{"compound": "GaSn11", "space_group": "Cm, #8", "system": "(001) biaxial strain, ε∥ = -2.4%, ε⊥ = 0", "method": "GGA-PBEsol", "mean NN distance [Å]": 2.909, "minimum first-shell distance around Ga [Å]": 2.762, "largest Ga–ligand distance in the first coordination shell [Å]": 3.323}
{"compound": "AuCl2Cu", "space_group": "P3m1, #156", "method": "GGA-PBE", "remark": "doubtful: the gap is so narrow that the bands may be inverted", "hole effective mass mh* harmonically averaged over directions [m0]": 0.727}
{"compound": "AsINa4", "space_group": "I4/mmm, #139", "method": "PET-OMAD-S (machine-learned potential)", "ΔEf [eV atom⁻¹]": -0.53}
{"compound": "ordered Sn0.25Ge0.5Si0.25O2", "space_group": "C2/m, #12", "system": "+1% uniaxial deformation along [001]", "method": "GGA-PBEsol", "hole effective mass mh* harmonically averaged over directions [m0]": 1.371, "E(ε) − E(0) [meV/atom]": 0.546, "uniaxial stress (tension positive) [GPa]": 2.044}
{"compound": "ordered Hf0.5Zr0.5SSe", "space_group": "Cm, #8", "system": "uniaxial ε_[001] = +2.25%, ε⊥ = 0", "method": "DFT-LDA", "calculated smallest valence-to-conduction band gap at the same k-point [eV]": 0.383}
{"compound": "Ag4Au3In5", "space_group": "Cm, #8", "system": "(010) biaxial strain, ε∥ = -2.25%, ε⊥ = 0", "method": "optB88-vdW", "remark": "doubtful", "E(ε) − E(0) [meV/atom]": 11.83}
{"compound": "ordered GaTe0.25Se0.25S0.5", "space_group": "P3m1, #156", "system": "-1% (0001) biaxial strain", "method": "PET-MAD-S 1.6+D3(BJ) (machine-learned potential)", "E(ε) − E(0) [meV/atom]": 1.803, "mean in-plane normal stress in the tension-positive convention [GPa]": -1.212}
{"compound": "Ge3O8Ti", "space_group": "C2/m, #12", "method": "rev-vdW-DF2", "hole effective mass mh* harmonically averaged over directions [m0]": 1.543}
{"compound": "CO8Si2Sn", "space_group": "P3m1, #156", "system": "at 1.5 GPa", "method": "HSE06@PBE", "calculated smallest valence-to-conduction band gap at the same k-point [eV]": 4.806}
{"compound": "MoReS2Te2", "space_group": "P3m1, #156", "method": "DFT-LDA", "DOS within ~0.2 eV of EF [states/eV per atom]": 0.428}
{"compound": "IIn2P", "space_group": "R3m, #160", "method": "PBE+D3(BJ)", "lattice constant a [Å]": 4.201, "c-axis lattice parameter [Å]": 26.29, "crystallographic density Dx [g/cm³]": 4.804, "mean NN distance [Å]": 2.784, "minimum first-shell distance around I [Å]": 3.083, "largest I–ligand distance in the first coordination shell [Å]": 3.083}
{"compound": "ordered Mg0.5Cd1.5CuO3", "space_group": "P3m1, #156", "system": "-0.8% (0001) biaxial strain", "method": "r²SCAN", "atomic volume [Å³ per atom]": 13.5}
{"compound": "ZrAu", "space_group": "Pm-3m", "method": "r²SCAN", "DOS within ~0.2 eV of EF [states/eV per atom]": 1.363, "avg. Fermi velocity vF [10⁵ m/s]": 3.551}
{"compound": "LT-GePtTi", "method": "HSE", "calculated smallest valence-to-conduction band gap at the same k-point [eV]": 2.591}
{"compound": "As2Te3", "system": "sheet, +1.6% biaxial strain in its plane", "method": "PBE0@PBE", "calculated smallest valence-to-conduction band gap at the same k-point [eV]": 1.713}
{"compound": "GeSi3", "space_group": "P2/m", "system": "+0.5% uniaxial strain along [100]", "measured": "Si0.75Ge0.25 (diamond-type random alloy, Fd-3m): highest zone-centre phonon = 502 cm⁻¹ (film, 300 K, Raman scattering)", "method": "PET-OMAD-S (machine-learned potential)", "remark": "without LO-TO splitting", "top zone-centre optical mode [1/cm]": 487}
{"compound": "MgPt4Sn", "space_group": "F-43m, #216", "method": "optB88-vdW", "calculated band-gap energy [eV]": 0.00}
{"compound": "Hf3Si3N8", "space_group": "C2", "system": "on the lattice of Si3Ge3N8", "method": "GGA-PBE", "calculated smallest valence-to-conduction band gap at the same k-point [eV]": 1.506}
{"compound": "HfTi2N3", "space_group": "I4/mmm", "system": "+2.4% biaxial strain in the (100) plane", "method": "GGA-PBE", "atomic volume [Å³ per atom]": 10.8}
{"compound": "HfMo2C2Si", "space_group": "P3m1", "method": "GGA-PBE", "ΔEf [eV atom⁻¹]": -0.21}
{"compound": "chromium thiophosphate", "system": "sheet", "method": "GGA-PBEsol", "ionization energy [eV]": 5.65}
{"compound": "PtCu5Al2", "space_group": "R-3m", "method": "GGA-PBEsol", "remark": "doubtful: it includes the strain energy of another functional's geometry", "ΔEf [eV atom⁻¹]": -0.28}
{"compound": "Li3Nb2O9Ta", "space_group": "Cm, #8", "method": "GGA-PBEsol", "hole effective mass mh* harmonically averaged over directions [m0]": 1.629}
{"compound": "Cu3Ni2", "space_group": "C2/m, #12", "method": "r²SCAN", "ΔEf [eV atom⁻¹]": 0.04}